Calculated properties

According to HISS, a (100) thin film of Co3W (~8 Å slab cut parallel to the {0001} planes of the hexagonal parent structure) has a net spin moment of 1.1 Bohr magnetons per atom.
According to HSE12s, CoNi2Cu (P4/mmm) (remark: doubtful: the cells may be in different spin or electronic states, so their differences needn't come from the stated change) has a net spin moment of 1.0 Bohr magnetons per atom.
At the r2SCAN level, O12Ti6W (R-3, no. 148) (remark: doubtful) shows a net spin moment of 0.3 Bohr magnetons per atom.
According to r2SCAN, Co3Cr (Pm-3m, no. 221) (remark: doubtful: the cells may be in different spin or electronic states, so their differences needn't come from the stated change) has a net spin moment of 1.1 Bohr magnetons per atom.
According to r2SCAN, the (100) facet of AuCuNi2 (I-4m2, no. 119) (5.5 Å thick layer) (remark: doubtful) has a net spin moment of 0.4 Bohr magnetons per atom.
According to r2SCAN, the (110) facet of Br4Cl2RuTl2 (C2/m, no. 12) (11.3 Å thick layer) has a net spin moment of 0.2 Bohr magnetons per atom.
According to r2SCAN+SOC, ThCr2Si2-type Co2NdP2 has a net spin moment of 0.9 Bohr magnetons per atom.
According to rev-vdW-DF2, MnO6Pt2 (P-31m, no. 162) has a net spin moment of 0.3 Bohr magnetons per atom.
According to r2SCAN, the (100) facet of IrNiO6Sr2 (I4/m, no. 87) (8.2 Å thick layer) has a net spin moment of 0.4 Bohr magnetons per atom.
At the HSE12 level, the (010) facet of Co5FeNi12 (Cmmm, no. 65) (10.5 Å thick layer) (remark: doubtful: the cells may be in different spin or electronic states, so their differences needn't come from the stated change) shows a net spin moment of 1.3 Bohr magnetons per atom.
According to PBEsol, layered perovskite O4Sr2V (remark: doubtful: differences from other cells or methods may come from unequal k-meshes, smearings or other settings) has a net spin moment of 0.1 Bohr magnetons per atom.
According to r2SCAN, the (0001) facet of hexagonal gadolinium oxide (P-3m1, no. 164) (17.5 Å thick layer) has a net spin moment of 2.8 Bohr magnetons per atom.
At the r2SCAN level, the (11-20) facet of Ag2Co3Cu2 (R3m, no. 160) (3.9 Å thick layer) shows a net spin moment of 0.8 Bohr magnetons per atom.
At the HSE06 level, a (110) thin film of GeMnRhTi (ca. 13 Å thick, outermost germanium exchanged for lead) shows a net spin moment of 0.3 Bohr magnetons per atom.
According to SOGGA, a two-dimensional crystal of cobalt(II) fluorosulfate (CoS2O6F2) (P-3, no. 147) (1L) has a net spin moment of 0.3 Bohr magnetons per atom.
At the PBEsol+SOC level, the (100) facet of Al2FeMn (I-4m2, no. 119) (3.6 Å thick layer) shows a net spin moment of 0.8 Bohr magnetons per atom.
According to v2-sregTM, the (110) surface of VCrIrSi (F-43m) (6.2 Å film) (remark: doubtful) has a net spin moment of 0.4 Bohr magnetons per atom.
According to HSE06, the (100) facet of KNaO5SmTa (P4/nmm, no. 129) (5.7 Å thick layer) has a net spin moment of 0.6 Bohr magnetons per atom.
At the HISS level, GdPtSi (I41md, no. 109) shows a net spin moment of 2.4 Bohr magnetons per atom.
According to r2SCAN, Au2Ho (I4/mmm, no. 139) has a net spin moment of 1.3 Bohr magnetons per atom.
At the HISS level, GdInNi4 (F-43m, no. 216) shows a net spin moment of 1.5 Bohr magnetons per atom. Experimentally, GdInNi4 (F-43m) has a saturation moment per atom of 1.15 μB (powder, 2 K, SQUID magnetometry).
According to r2SCAN+rVV10, the (100) surface of MnNiCu2 (I-4m2) (3.6 Å film) has a net spin moment of 1.2 Bohr magnetons per atom.
At the v2-sregTM level, the (110) facet of Al2CoTa (P4/mmm, no. 123) (12.0 Å thick layer) shows a net spin moment of 0.1 Bohr magnetons per atom.
According to r2SCAN, the (11-20) facet of CoFe2Ni (R3m, no. 160) (7.4 Å thick layer) has a net spin moment of 2.1 Bohr magnetons per atom.